Computed values

B3 zinc oxide, applied [001]–[110] shear of +2.25%; HSE06 hybrid DFT; theoretical energy band gap: 2.20 eV [expt.: unstrained ZnO (zinc blende, F-43m): band gap = 3.27 eV]
NiCo3La4Ca2 (Cm); DFT (PBEsol); DOS near E_F (about ±0.4 eV): 1.022 states/eV per atom; G_H: 14.39 GPa; Young's modulus E in the Hill approximation: 38.22 GPa; highest phonon frequency at q = 0 for the cell used in the calculation: 171.1 cm^-1; enthalpy of mixing ΔH_mix from the Cmmm end members CaLa2Ni2 and CaLa2Co2: 0.022 meV/atom; Poisson's ratio from the Hill-averaged bulk and shear moduli: 0.328
Er2BiN2 (I4/mmm); HSE06 hybrid DFT; magnetization M: 1.25 μB/atom
GaAg2BS4 (I-4); revTPSS (remark: doubtful: it includes the strain energy of another functional's geometry); E_f: -0.31 eV per atom
B8 aluminum arsenide, uniaxial strain ∥ [0001]: +2%, transverse dimensions constant; BEEF-vdW (remark: without LO-TO splitting); highest-frequency Γ mode without LO–TO splitting: 354 cm^-1 [expt.: unstrained AlAs (zinc blende, F-43m): highest zone-centre phonon = 363 cm⁻¹ (Raman)]
HfSi2GeO8 (Cmm2); PET-OMat-S (machine-learned potential) (remark: without LO-TO splitting); highest-frequency Γ mode without LO–TO splitting: 859 cm^-1
Fe6AlGaGe4 (Immm); r²SCAN+rVV10; cell volume per atom: 14.4 Å³ per atom
Sc3Zr (Pmm2); r2SCAN meta-GGA; DOS near E_F (about ±0.2 eV): 1.644 states/eV per atom; mean Fermi velocity ⟨v_F⟩: 1.862 10⁵ m/s; direction-averaged Drude plasma frequency: 3.009 eV; orientation-averaged ρλ product: 12.97 10⁻¹⁶ Ω m²
GaInNa2Te4 (I-4), at a pressure of 8 GPa; r2SCAN meta-GGA; D_calc: 5.653 g/cm^3; mean nearest-neighbour distance: 2.660 Å; ⟨d⟩ from the Na site to its 4 NNs: 2.927 Å
Au2Nb (I4/mmm); HSE06 hybrid DFT; E_f: -0.11 eV per atom
HfBe5 (P6/mmm); rSCAN; E_f: -0.25 eV per atom
Mg2Cd4TeSSe4 (C2/m); PBEsol0+SOC; cell volume per atom: 21.9 Å³ per atom
RbLiWO4 (I-4), -1.2% uniaxial strain along [001]; DFT (PBEsol); lowest optical-branch frequency at the BZ center (negative for an imaginary mode): 71.89 cm^-1
BiAsTe2S (P2/m); rVV10 (remark: without LO-TO splitting); highest-frequency Γ mode without LO–TO splitting: 221 cm^-1
In6PAs5 (P3m1); PET-MAD-S 1.6+D3(BJ) (machine-learned potential); B_0: 60 GPa
Y2ScN3 (Immm); r2SCAN meta-GGA (remark: doubtful); CBM effective mass: 0.22 m₀
Cd5Y (F-43m); WC; DOS near E_F (about ±0.2 eV): 0.476 states/eV per atom
TaO (tantalum monoxide) (P4/nmm), in the unit cell of VO; HSE06 hybrid DFT; theoretical energy band gap: 0.00 eV
L10 PtCo (P4/mmm), uniaxially strained by -1% along [001]; r2SCAN meta-GGA; average transverse strain: 0.303 %
palmierite-type strontium orthovanadate, (0001) biaxial strain, ε = -1.2%; HSE06 hybrid DFT; theoretical energy band gap: 5.30 eV [expt.: unstrained Sr3V2O8 (rhombohedral, R-3m): optical gap = 3.85 eV (fundamental absorption boundary, optical absorption)]
Ba2BiNbO6 (R-3); CHGNet 0.3.0 (machine-learned potential); cell volume per atom: 16.4 Å³ per atom
AuCaBaAs (F-43m), in the unit cell of BaCaAuSb; HSE06 hybrid DFT; theoretical lowest direct bandgap: 1.203 eV
TaPt2Ag (P4/mmm); HSE06 hybrid DFT; DOS near E_F (about ±0.2 eV): 0.504 states/eV per atom; mean Fermi velocity ⟨v_F⟩: 5.025 10⁵ m/s
Ga2B2AsBi3 (C2); DFT (PBEsol); cell volume per atom: 23.2 Å³ per atom